DFT results

compound & space group & system & method & remark & result & observed \\
\hline
BiSe$_{4}$Ta & Cm & +2% biaxial strain in the (100) plane, other dimensions held & PBE+D3(BJ) & - & density of states within about 0.2 eV of the Fermi energy 0.338 states/eV per atom; elastic strain energy 7.251 meV atom⁻¹; half-trace of the in-plane stress tensor (compression negative) 2.353 GPa & - \\
Zr3W3Zn4 & Amm2 & - & PET-OMAD-S (machine-learned potential) & - & E$_{form}$ 0.10 eV per atom & - \\
Pb$_{3}$STe$_{2}$ & I4/mmm & - & MACE-MPA-0 (machine-learned potential) & - & single-crystal elastic constant C44 12.22 GPa; Poisson's ratio (Voigt–Reuss–Hill average) 0.281; polycrystalline longitudinal sound velocity 2.903 km/s; polycrystalline shear wave velocity 1.603 km/s; Θ$_{D}$ (elastic) 166.1 K & - \\
Ga2Al2Sb3P & P3m1 & +3% biaxial strain in the (0001) plane & TPSS & - & calculated E$_{g}$ 0.00 eV & - \\
Fe$_{5}$Mn$_{3}$ & Cmm2 & at 3 GPa & DFT (PBEsol) & - & density of states within about 0.2 eV of the Fermi energy 1.291 states/eV per atom; spin polarisation near the Fermi level 43.08 %; maximum spin magnetic moment on a single atom 2.139 μ_B & - \\
SnGe2Si2 & Cm & - & TPSS & doubtful: it includes the strain energy of another functional's geometry & E$_{form}$ 0.08 eV per atom & - \\
CN$_{2}$Ti$_{3}$ & P$\bar{3}$m1 & +1.6% biaxial strain in the (0001) plane & GFN1-xTB (tight binding) & - & average volume per atom 9.6 Å^3/atom & - \\
IrPt$_{3}$Si$_{4}$ & Pm & - & DFT (PBE) & - & E$_{form}$ -0.71 eV per atom & - \\
cobalt monoselenide & P6$_{3}$/mmc & - & DFT (PBE) & - & E$_{form}$ -0.10 eV per atom & formation enthalpy = -14.6 kcal/mol (298 K) \\
Bi$_{2}$HfMg & R$\bar{3}$m & - & r²SCAN+rVV10 & - & E$_{form}$ -0.14 eV per atom & - \\
Co$_{9}$Fe & P$\bar{6}$m2 & at 4.5 GPa & DFT (PBE) & - & density of states within about 0.2 eV of the Fermi energy 0.940 states/eV per atom; spin polarisation near the Fermi level -59.63 %; maximum spin magnetic moment on a single atom 2.326 μ_B & - \\
MoN$_{2}$Ti & P$\bar{3}$m1 & at 15 GPa & DFT (PBE) & - & average volume per atom 9.5 Å^3/atom & - \\
ClMgMnP & R3m & - & DFT-LDA & not the ground state; doubtful & average volume per atom 17.5 Å^3/atom & - \\
GeSn & Imm2 & -1% biaxial strain in the (010) plane & PET-OMAD-S (machine-learned potential) & - & average volume per atom 28.2 Å^3/atom & - \\
Al$_{3}$GaN$_{4}$ & Cm & -0.5% biaxial strain in the (001) plane & r2SCAN meta-GGA & - & CBM effective mass 0.29 m₀ & - \\
CoH$_{2}$O$_{2}$ & P$\bar{3}$m1 & -1.5% biaxial strain in the (0001) plane, other dimensions held & r2SCAN meta-GGA & doubtful: the average over energy may be far from the value at the Fermi level itself, and can even change the other way & density of states within about 0.2 eV of the Fermi energy 0.972 states/eV per atom & - \\
TaNb2P3 & P-3m1 & - & SevenNet-0 (machine-learned potential) & - & incompressibility 155 GPa & - \\
C$_{2}$SiTa & P6$_{3}$mc & - & DFT (PBEsol) & doubtful: it includes the strain energy of another functional's geometry & E$_{form}$ 0.11 eV per atom & - \\
boron nitride & P6$_{3}$/mmc & started as NiAs type & rev-vdW-DF2 & - & calculated E$_{g}$^dir 5.164 eV & BN (hexagonal (layered), P63/mmc): smallest direct gap = 6.42 eV (film, 300 K, photocurrent excitation spectroscopy) \\
GeN$_{4}$Si$_{2}$ & R3m & +3.6% biaxial strain in the (11-20) plane & DFT-LDA & doubtful & elastic strain energy 46.47 meV atom⁻¹ & - \\
MoSe$_{3}$TeW & P3m1 & - & GLLB-SC & - & direction-averaged hole mass m$_{h}$ (harmonic mean) 1.218 m₀ & - \\
HfZrNb2N4 & Pmm2 & - & optB88-vdW & doubtful: it includes the strain energy of another functional's geometry & E$_{form}$ -1.61 eV per atom & - \\
L12 NbRu$_{3}$ & Pm$\bar{3}$m & -0.8% biaxial strain in the (001) plane & PBE+D3(BJ) & - & min. optical phonon freq. at Γ (imag. as negative) 146.5 cm-1 & - \\
Mn$_{6}$N$_{2}$PtRu & P4/mmm & +2% biaxial strain in the (110) plane & DFT (PBE) & doubtful & net magnetic moment μ 1.20 μ_B/atom & - \\